DFT results

MACE-MPA-0 (machine-learned potential) predicts that Al3As2Sb (space group Imm2) ([010] axis strained uniaxially by -1%) has a volume of 25.1 Å3/atom.
PET-MAD-S 1.6 (machine-learned potential) gives ordered In0.5Ga0.5P (space group R-3m) a volume of 18.7 Å3/atom.
CHGNet 0.3.0 (machine-learned potential) predicts that Fe2TiO5 (space group Cmcm) has a volume of 11.8 Å3/atom. As measured, it has a volume of 11.32 Å³/atom (diffraction).
PBEsol gives ordered PtSi0.25Ge0.75 (space group Pm) (remark: doubtful: it relaxed to a cell whose proportions differ from the given one's by over 8%) a volume of 17.7 Å3/atom.